Simulation summary

Formula & Symmetry & System & Functional & Remark & Result & experiment \\
\hline
FeCoSi2 & No. 123 & - & HSE06 hybrid DFT & - & transverse elastic wave velocity in the polycrystal 3.326 km/s; elastic Debye temperature θD 512.1 K & - \\
KRhSe2 & No. 160 & - & rev-vdW-DF2 & without LO-TO splitting & top zone-centre optical mode 227 cm-1 & - \\
ordered Sn0.5Ge0.5O & No. 4 & - & DFT-LDA & - & volume 15.4 Å^3/atom & - \\
MgZn5Te6 & No. 25 & - & r2SCAN meta-GGA & - & volume 29.4 Å^3/atom & - \\
HfNbSe4 & P2/m & - & rVV10 & - & compression modulus 40 GPa & - \\
TiV2MoN4 & No. 156 & - & PET-OMat-S (machine-learned potential) & - & G_VRH 225.7 GPa; E_VRH 546.6 GPa; C11 571.0 GPa; C12 144.5 GPa; C13 169.4 GPa; C33 758.7 GPa & - \\
anti-NiAs-type NbN & - & - & AM05 & - & volume 10.5 Å^3/atom & volume 10.55 Å³/atom (diffraction) \\
In2Al & No. 12 & - & SOGGA11 & - & volume 24.9 Å^3/atom & - \\
LuInW2O8 & No. 164 & - & r2SCAN meta-GGA & doubtful & directionally averaged hole effective mass (harmonic mean) 2.046 m_0 & - \\
Ca3MgSe4 & No. 221 & - & DFT-LDA & doubtful: it includes the strain energy of another functional's geometry & energy of mixing ΔE_mix (reference states: MgSe and CaSe, both in space group Fm-3m) 37.26 meV/atom & - \\
MoBiAs & No. 36 & - & r2SCAN meta-GGA & without LO-TO splitting & top zone-centre optical mode 252 cm-1 & - \\
SrZrSi2O7 & C2 & -1% biaxial strain in the (001) plane & HSE06 hybrid DFT & - & calculated lowest direct band-gap energy E_dir 6.718 eV & - \\
Ag2ZnHfTe4 & I-4 & - & r2SCAN meta-GGA & - & volume 32.1 Å^3/atom & - \\
Lu5In & No. 123 & - & HSE06 hybrid DFT & - & C33 53.86 GPa; C44 11.66 GPa; Poisson's ratio (Voigt–Reuss–Hill average) 0.349; vL (polycrystal) 2.636 km/s; transverse elastic wave velocity in the polycrystal 1.271 km/s; elastic Debye temperature θD 138.5 K & - \\
Cs2K2OCl2 & I4/mmm & - & SevenNet-l3i5 (machine-learned potential) & - & volume 34.6 Å^3/atom & - \\
HfTi2C2N & No. 156 & - & DFT (PBEsol) & without LO-TO splitting & top zone-centre optical mode 683 cm-1 & - \\
RuCuBi2O6 & R3 & - & r2SCAN meta-GGA & not the ground state; doubtful: so small a gap may close between the k-points & calculated band gap 0.07 eV & - \\
TaAuAl & No. 129 & - & DFT (PBEsol) & - & compression modulus 155 GPa & - \\
Ba2Al3Ag & No. 166 & - & r2SCAN meta-GGA & - & heat of formation -0.21 eV/atom & - \\
ZnIr2Sn2 & No. 164 & - & MS0 & - & density of states within about 0.2 eV of the Fermi energy 0.372 states/eV per atom & - \\
Hf3Te2 & No. 139 & +3% strain applied along the [100] axis & rVV10 & - & min. optical phonon freq. at Γ (imag. as negative) 56.45 cm-1 & - \\
ordered ScAs0.75Sb0.25 & No. 65 & - & r2SCAN meta-GGA & - & volume 21.8 Å^3/atom & - \\
B4PAsSb2 & No. 121 & - & SevenNet-l3i5 (machine-learned potential) & - & G_VRH 75.06 GPa; E_VRH 190.6 GPa; C11 210.2 GPa; C12 98.66 GPa; C13 102.2 GPa; C33 215.1 GPa & - \\
Cd6SeS3Te2 & No. 5 & +1.2% [100]/[010] shear strain & HSE06 hybrid DFT & - & min. optical phonon freq. at Γ (imag. as negative) 39.80 cm-1 & - \\
IrNi2Ge4 & No. 166 & - & DFT-LDA & - & density of states within about 0.2 eV of the Fermi energy 0.330 states/eV per atom & - \\
tetragonal WO3 & P4/ncc & - & r²SCAN+rVV10 & - & volume 13.3 Å^3/atom & volume 13.74 Å³/atom (diffraction) \\
ordered BeCdS0.5Te1.5 & No. 115 & - & PBEsol+D3 & - & heat of formation -0.38 eV/atom & - \\
Li2ThSnSe4 & No. 10 & -3% biaxial strain parallel to (001), zero out-of-plane strain & HSE06 hybrid DFT & - & calculated band gap 0.94 eV & - \\
NaZnAsO4 & No. 82 & - & DFT (PBEsol) & doubtful: two programs disagree under PBEsol & c-axis lattice thermal conductivity at 300 K 2.593 W/mK & - \\
P & No. 10 & +0.5% strain applied along the [010] axis & r²SCAN+D3(BJ) & - & unit-cell edge length a 4.469 Å; b lattice parameter 3.304 Å; unit-cell edge length c 5.565 Å; mass density 2.580 g/cc; average nearest-neighbor distance ⟨dNN⟩ 2.212 Å; shortest bond length from P to its first coordination sphere 2.212 Å & unstrained P (white (cubic), I-43m): density 1.82 g/cm³ \\
In2HfCl2Br4 & No. 12 & - & MVS & - & directionally averaged hole effective mass (harmonic mean) 0.656 m_0 & - \\
VNbMoP3 & No. 146 & (0001) plane strained biaxially by -0.8% & r2SCAN meta-GGA & - & volume 14.5 Å^3/atom & - \\